DFT results

Compound  Symmetry  Case  Functional  Remark  Result  measured
TiRuPtCu  Pmmm, no. 47  external pressure of 6 GPa  DFT-PBEsol  -  mean atomic volume 13.2 Å³ per atom  -
B8 MgTe  -  uniaxial strain ∥ [1-100]: +1%  GLLB-SC  -  hole effective mass mh* harmonically averaged over directions 0.363 m_e  -
ThCr2Si2-type NpFe2Ge2  -  -  DFT (LDA)  -  mean atomic volume 14.8 Å³ per atom  -
LaAg2SbO2Se2  P4mm, no. 99  -  SevenNet-0 (machine-learned potential)  without LO-TO splitting  highest Γ-point phonon frequency 400 cm^-1  -
Nb2Mo2SeTe7  P3m1  -  rev-vdW-DF2  -  D_calc 7.382 g/cm^3; average nearest-neighbor distance 2.739 Å; lattice parameter a 3.567 Å; lattice parameter c 27.56 Å; average of the 6 shortest interatomic distances from the Nb site 2.790 Å  -
Mo4MnGaSe8  F-43m, no. 216  (111) in-plane biaxial strain of -1%  DFT-PBEsol  -  mean atomic volume 20.1 Å³ per atom  -
CuAu-ordered CuInS2  -  (001) in-plane biaxial strain of +1.6%  DFT (r2SCAN)  -  median energy of optical transitions 4.318 eV; total energy per atom referenced to zero strain 2.470 meV per atom; avg. in-plane stress (+ = tension) 1.222 GPa  -
Mg2CdZnS4  P3m1, no. 156  (0001) in-plane biaxial strain of +2.4%  GW (G0W0@r2SCAN)  -  calculated band-gap energy 3.35 eV  -
N-Nb2O5  -  (100) in-plane biaxial strain of -1.5%  DFT-PBEsol  -  lowest optical-branch frequency at the BZ center (negative for an imaginary mode) 46.14 cm^-1  -
Fe12GaGe3  Imm2, no. 44  spin polarization neglected  DFT-PBEsol  -  near-Fermi-level density of states (DOS, window half-width ≈ 0.4 eV) 1.988 states/eV per atom; energy relative to the ferromagnetically initialized state 240.7 meV per Fe atom  -
Mg4NiRhCo2Sb4  I222, no. 23  -  LDA (VWN)  -  net magnetization 0.12 Bohr magnetons per atom  -
1T-PtSe2  P-3m1  +1% uniaxial strain along [11-20]  r2SCAN+D3(BJ)  -  mean atomic volume 20.9 Å³ per atom  unstrained PtSe2 (P-3m1): volume 20.18 Å³/atom (diffraction)
HfVBr6  P-31m  spins up-up-down  rev-vdW-DF2+SOC  -  highest spin magnetic moment among all atomic sites 2.426 Bohr magnetons; largest single-atom μ_orb (magnitude) 0.009 Bohr magnetons; total energy difference ΔE relative to the FM-initialised state -43.67 meV per V atom  -
W3MoSi2  Fmm2, no. 42  -  PET-MAD-S 1.6 (machine-learned potential)  -  compression modulus 243 GPa  -
HTT La2NiO4  -  (001) in-plane biaxial strain of +2%  DFT (r2SCAN)  -  mean atomic volume 13.8 Å³ per atom  unstrained La2NiO4 (I4/mmm): volume 13.52 Å³/atom (diffraction)
CaPdCl6  R-3m  -  PBEsol+DMFT  -  calculated band-gap energy 1.56 eV  -
AgAu2Al3In  Amm2, no. 38  -  DFT (r2SCAN)  -  calculated band-gap energy 0.00 eV  -
Os3O6Br5Cl  Fmm2, no. 42  uniaxial strain ∥ [100]: +1%  TM  -  calculated band-gap energy 0.00 eV  -
KLiSeO4  I-4m2, no. 119  -  hybrid DFT (HSE06)  doubtful: a missing or small moment may come from starting with too little spin, or none  calculated band-gap energy 0.00 eV  -
AlTi4W5  P4/mmm, no. 123  -  TM  -  calculated band-gap energy 0.00 eV  -
CaMg2As2O8  R-3  -  DFT (r2SCAN)  -  hole effective mass mh* harmonically averaged over directions 2.937 m_e  -
Sn3SiS4Se4  P2/m, no. 10  (100) in-plane biaxial strain of +0.75%  HSE06+D3  -  calculated smallest valence-to-conduction band gap at the same k-point 1.806 eV; total energy per atom referenced to zero strain 1.283 meV per atom; avg. in-plane stress (+ = tension) 1.155 GPa  -
K6GaBAs4  C2  -  DFT (r2SCAN)  -  hole effective mass mh* harmonically averaged over directions 1.264 m_e  -
Fe7Al2  P-3m1  at 2.5 GPa  DFT-PBEsol  -  mean atomic volume 11.2 Å³ per atom  -